Computed values

DFT-PBEsol run on half-Heusler NiScSb (F4̄3m) finished: arithmetic mean of the Voigt and Reuss shear moduli = 73.88 GPa, Young's modulus (Voigt–Reuss–Hill average) = 182.8 GPa, elastic tensor component C11 = 219.9 GPa, elastic tensor component C12 = 64.05 GPa, elastic tensor component C44 = 71.29 GPa
PET-OMAD-S+D3(BJ) (machine-learned potential) run on ordered In₀.₅Ga₀.₅S (P3̄m1) (remark: without LO-TO splitting) finished: maximum zone-center phonon frequency (no LO-TO splitting) = 333 cm^-1
DFT-r2SCAN run on AlCo₂O₄ spinel finished: net magnetization = 1.00 μB/atom
DFT-r2SCAN run on Mo₃Ti₃C₂N₄ (P3̄m1) finished: formation enthalpy = -0.70 eV atom⁻¹
DFT-PBE run on Ti₂CaBaO₆ (P4/mmm) finished: mean atomic volume = 12.4 A^3/atom
PET-OMat-S (machine-learned potential) run on BiCdS₂Cl (Pnma), ε_biax = -1% in the (100) plane finished: mean atomic volume = 24.7 A^3/atom [measured: unstrained BiCdS2Cl (Pnma): volume = 23.76 Å³/atom (293 K, diffraction)]
DFT-PBE run on Sb₆Al₂N₇P (Cm) finished: D_calc = 5.507 g/cm^3, average nearest-neighbor distance = 2.065 Å, a = 29.20 Å, cell parameter along the b axis = 3.240 Å, unit-cell parameter c = 5.831 Å, cell angle beta (conventional cell) = 92.55 deg
DFT-PBEsol run on SrTiO3 (R3m) (remark: without LO-TO splitting) finished: maximum zone-center phonon frequency (no LO-TO splitting) = 548 cm^-1 [measured: SrTiO3 (cubic perovskite, Pm-3m): highest zone-centre phonon = 546 cm⁻¹ (earlier experimental reports)]
PET-OMat-S (machine-learned potential) run on RuB2-type OsB₂ finished: formation enthalpy = -0.20 eV atom⁻¹
DFT-HSE06 run on TiBaO₃ (P4mm), at the lattice parameters of PbTiO₃ finished: theoretical bandgap = 3.46 eV [measured: unstrained TiBaO3 (P4mm): band gap = 3.2 eV]
PBE+D3(BJ) run on Al2SeS (R3m) finished: directionally averaged hole effective mass (harmonic mean) = 0.514 m0, arithmetic mean of the Voigt and Reuss shear moduli = 19.78 GPa, Young's modulus (Voigt–Reuss–Hill average) = 49.29 GPa, elastic tensor component C11 = 103.1 GPa, elastic tensor component C12 = 26.90 GPa
DFT-HSE06 run on GaIn₃P₂As₂ (Cm), ε_biax = -0.8% in the (010) plane finished: theoretical smallest direct gap = 0.803 eV
DFT-PBEsol run on ordered CdS₀.₈Te₀.₂ (R3m) finished: a = 4.210 Å, unit-cell parameter c = 51.80 Å, D_calc = 5.123 g/cm^3, average nearest-neighbor distance = 2.549 Å, smallest first-neighbour distance of tellurium = 2.735 Å, longest Te bond length in the first coordination shell = 2.803 Å
HSE06@PBE run on LuGa3O6 (R3) finished: theoretical bandgap = 4.30 eV
PBE0 run on GeSi2N4 (Imma) finished: theoretical bandgap = 3.99 eV
DFT-PBE run on Fe3AlB (Pm-3m), on the lattice of Fe3AlC finished: net magnetization = 0.79 μB/atom
r2SCAN+D3(BJ) run on ordered InTe₀.₅Se₀.₅ (P3m1) finished: directionally averaged hole effective mass (harmonic mean) = 0.178 m0, arithmetic mean of the Voigt and Reuss shear moduli = 13.97 GPa, Young's modulus (Voigt–Reuss–Hill average) = 35.17 GPa, elastic tensor component C11 = 62.05 GPa, elastic tensor component C12 = 20.08 GPa
GLLB-SC run on SnGeSiN₄ (Pm) (remark: doubtful) finished: directionally averaged hole effective mass (harmonic mean) = 1.790 m0
DFT-r2SCAN run on Ta₂Hf₃S₆Se₄ (P3m1), ε_biax = +2.4% in the (0001) plane finished: N(E) within ~0.4 eV of E_F = 0.301 states/eV per atom
PBE+D3(BJ) run on CuBrI (P4̄m2) finished: N(E) within ~0.2 eV of E_F = 1.091 states/eV per atom, arithmetic mean of the Voigt and Reuss shear moduli = 7.16 GPa, Young's modulus (Voigt–Reuss–Hill average) = 19.31 GPa, elastic tensor component C11 = 37.63 GPa, elastic tensor component C12 = 14.25 GPa, elastic tensor component C13 = 16.37 GPa
WC run on Sc6FeSb2 (P-62m), -3% biaxial strain in the (0001) plane finished: mean atomic volume = 20.6 A^3/atom [measured: unstrained Sc6FeSb2 (P-62m): volume = 21.81 Å³/atom (diffraction)]
DFT-PBEsol run on zinc blende GaAs finished: mean atomic volume = 22.7 A^3/atom [measured: volume = 22.59 Å³/atom (diffraction)]
DFT-PBEsol run on NiPtCoMn (Pmm2) finished: D_calc = 12.61 g/cm^3, average nearest-neighbor distance = 2.528 Å, a = 2.643 Å, cell parameter along the b axis = 3.534 Å, unit-cell parameter c = 5.183 Å, average of the 12 shortest interatomic distances from the Mn site = 2.566 Å
DFT-HSE06 run on Mo2S3Se, sheet, +1% biaxial strain in its plane finished: theoretical bandgap = 1.96 eV
DFT-PBEsol run on ordered W₀.₅Mo₀.₅N (P3̄m1), ε_biax = -1% in the (0001) plane finished: theoretical bandgap = 0.00 eV
PBE0 run on Cr₂YLaO₆ (R3), P = 2.5 GPa finished: net magnetization = 0.00 μB/atom
DFT (LDA) run on cubic ZrH₂ finished: lowest zone-center optical phonon frequency (negative if imaginary) = 1109 cm^-1
PBE+D3(BJ) run on edgarbaileyite (Hg₆Si₂O₇), +1.6% [100] uniaxial strain, lateral dimensions fixed finished: electron effective mass = 1.88 m0
MACE-MPA-0 (machine-learned potential) run on Sc₂GeSiO₇ (Cm) finished: B_0 = 148 GPa
rev-vdW-DF2 run on Sc₂Ge₂Te₅ (P3̄m1) finished: a = 4.169 Å, unit-cell parameter c = 17.06 Å, D_calc = 5.645 g/cm^3, average nearest-neighbor distance = 2.916 Å, smallest first-neighbour distance of scandium = 2.843 Å, longest Sc bond length in the first coordination shell = 3.065 Å
rev-vdW-DF2 run on ordered Sn₀.₂₅Ge₀.₇₅Se (Pm), ε_biax = -0.75% in the (001) plane finished: a = 4.388 Å, cell parameter along the b axis = 3.930 Å, unit-cell parameter c = 11.19 Å, D_calc = 5.615 g/cm^3, average nearest-neighbor distance = 2.617 Å, smallest first-neighbour distance of tin = 2.787 Å
Stillinger-Weber (force field) run on ordered Cd₀.₅Hg₀.₅Se (R3m) finished: mean atomic volume = 27.9 A^3/atom